Calculated properties

With DFT (r2SCAN), we obtain for tetragonal BPSi2 (I-42d) a computed band-gap energy of 0.56 eV. Calculations on monoclinic ordered Cd0.5Zn0.5P2 (Cc) with DFT (r2SCAN) yield a computed band-gap energy of 1.51 eV. Calculations on monoclinic SiSnTe4Tl2 (P21/c) with hybrid DFT (HSE06) yield a computed band-gap energy of 1.34 eV. With DFT-PBEsol, we obtain for trigonal As2Ba2ClLa (P-3m1) a computed band-gap energy of 0.42 eV. Calculations on rhombohedral BiDy3K4Se8 (R-3m) with hybrid DFT (HSE06) (remark: 4f levels left out) yield a computed band-gap energy of 3.03 eV. With r²SCAN+rVV10, we obtain for Ag4Sn (P21/m) a computed band-gap energy of 0.00 eV. With r²SCANh, we obtain for monoclinic AsGePZn (Cc) a computed band-gap energy of 1.67 eV. Calculations on rhombohedral AlH6Y (R-3m) with r²SCAN+rVV10 yield a computed band-gap energy of 2.58 eV. With hybrid DFT (HSE06), we obtain for tetragonal Be4P2Se3Si3 (P-4m2) a computed band-gap energy of 1.53 eV. Experimentally, HgIn2Te4 (phase not stated) has a band gap of 0.86 eV (298 K, defect chalcopyrite structure uncertain). With G0W0 with spin-orbit coupling, we obtain for HgIn2Te4 (P-42m) a computed band-gap energy of 1.30 eV. With DFT (r2SCAN), we obtain for orthorhombic BPd2 (Pbcn) a computed band-gap energy of 0.00 eV. With hybrid DFT (HSE06), we obtain for tetragonal GaGe2LiN4 (I-4) a computed band-gap energy of 3.81 eV. With hybrid DFT (HSE06), we obtain for trigonal Ga2PtTe7V2 (P3m1) a computed band-gap energy of 0.00 eV. With r²SCAN+rVV10, we obtain for trigonal Au3RbSi2SnTe6 (P3) a computed band-gap energy of 0.85 eV. With r²SCAN+U, we obtain for rhombohedral FeIr3O6 (R3) a computed band-gap energy of 0.54 eV. With DD-r²SCANH with spin-orbit coupling, we obtain for monoclinic ordered In0.75Ga0.25S (Pm) a computed band-gap energy of 2.34 eV. With hybrid DFT (HSE06), we obtain for Cu3Mg2TaO6 (C2/m) a computed band-gap energy of 3.06 eV. With hybrid DFT (HSE06), we obtain for CoTiN2 (I-42d) a computed band-gap energy of 1.68 eV. Calculations on monoclinic LaNaO6ScTa (Pc) with DFT (LDA) yield a computed band-gap energy of 3.47 eV. With DD-RSH-CAM with spin-orbit coupling, we obtain for tetragonal As2Ga3LiSe2 (P-4m2) a computed band-gap energy of 1.96 eV. Calculations on rhombohedral BrINa4Sb2Sn2 (R3m) with HSE06+D3 yield a computed band-gap energy of 1.31 eV. With DFT (r2SCAN), we obtain for rhombohedral C3NOScZr4 (R3m) a computed band-gap energy of 0.00 eV. In the lab, BP (F-43m) shows a band gap of 2.1 eV. With hybrid DFT (HSE06), we obtain for zinc-blende BP (F-43m) a computed band-gap energy of 1.95 eV. Measurements on Li2O3Pt (C2/m) find a band gap of 2.3 eV (UV-visible reflectance). Calculations on orthorhombic Li2O3Pt (Fddd) with G0W0 with spin-orbit coupling yield a computed band-gap energy of 4.04 eV. As measured, Cd0.75Hg0.25Te (alloy, F-43m) has an optical gap of 1.03 eV (film, electrodeposited, annealed at 300 C, optical absorption). Calculations on HgCd3Te4 (P-43m) with hybrid DFT (HSE06) yield a computed band-gap energy of 1.12 eV. With hybrid DFT (HSE06), we obtain for tetragonal As4CdGa6Se4 (P-42m) a computed band-gap energy of 1.54 eV. With hybrid DFT (HSE06), we obtain for tetragonal PtSe (P42/m) a computed band-gap energy of 0.98 eV. With hybrid DFT (HSE06), we obtain for orthorhombic Al2BeTe4 (Amm2) a computed band-gap energy of 1.21 eV. Calculations on monoclinic Ag2NiO3 (Cm) with hybrid DFT (HSE06) yield a computed band-gap energy of 1.09 eV. Calculations on tetragonal AgH2InP2Sr2 (P-4m2) with hybrid DFT (HSE06) yield a computed band-gap energy of 1.20 eV. With hybrid DFT (HSE06), we obtain for MgAlPS (P3m1) a computed band-gap energy of 3.44 eV. With hybrid DFT (HSE06), we obtain for tetragonal Be2C2Si (P-4m2) a computed band-gap energy of 1.54 eV.